InSe, two-dimensional crystal, both in-plane lattice constants changed by -1.5% by PW91 -> electron effective mass 0.19 m_e
In2O3 (C2/c, #15) by PET-OMAD-S (machine-learned potential) -> volume 17.4 Å³/atom [experiment: In2O3 (R-3c): volume = 12.61 Å³/atom (diffraction)]
CuBiTe2 (P-4m2) by SevenNet-0 (machine-learned potential) -> lowest optical phonon at the zone centre (negative if imaginary) 30.38 cm⁻¹
Ga2Sb2PAs3 (Cm) by PET-OMat-S (machine-learned potential) -> formation energy -0.07 eV/atom
CdZnSn2O6 (R3) by r²SCAN (remark: doubtful: it includes the strain energy of another functional's geometry) -> formation energy -1.67 eV/atom
ReMoO6 (P4/nmm), -3% biaxial strain in the (001) plane by GGA-PBE -> volume 13.7 Å³/atom
ordered W0.5Mo0.5Si2 (P2, #3), +3% (001) biaxial strain by GGA-PBEsol -> mean in-plane stress, positive in tension 11.28 GPa
CoPd3 (P4/mmm, #123) by PET-OMat-S (machine-learned potential) -> formation energy 0.08 eV/atom
TaWCSi (R3m, #160), in the TaNbCSi lattice by GGA-PBE -> density of states within about 0.2 eV of the Fermi level 0.734 states/eV per atom, mean Fermi velocity 4.059 10⁵ m/s
TiTaO4 (P-421m, #113), -2.25% (001) biaxial strain by r²SCAN -> largest spin moment on one atom 0.814 μB, energy relative to the unstrained cell 13.88 meV/atom, mean in-plane stress, positive in tension -8.552 GPa
Be2ZnF6 (C222, #21), +2.4% (001) biaxial strain by GGA-PBEsol -> electron effective mass 0.79 m_e
CoNi3Si8 (Pmmm, #47) by LDA -> lattice constant a 3.773 Å, lattice constant b 5.312 Å, lattice constant c 7.543 Å, density 5.049 g/cm³, mean distance to the nearest neighbour 2.292 Å, shortest distance from Si to its first shell of neighbours 2.281 Å
ordered Mg0.75Zn0.25O (C2/m, #12) by GGA-PBEsol -> theoretical smallest direct gap 3.630 eV
CsCl-type AgLi (Pm-3m, #221) by SevenNet-0 (machine-learned potential) -> volume 16.1 Å³/atom [experiment: volume = 15.90 Å³/atom (diffraction)]
ordered Ge1.5Si1.5N4 (Imm2, #44), -1.5% (001) biaxial strain by LDA -> lowest optical phonon at the zone centre (negative if imaginary) 171.6 cm⁻¹, mean electronic relative permittivity 5.837, long-wavelength refractive index (mean over directions) 2.416
NbW4GeSi9 (I4mm, #107) by MACE-MPA-0 (machine-learned potential) -> volume 13.9 Å³/atom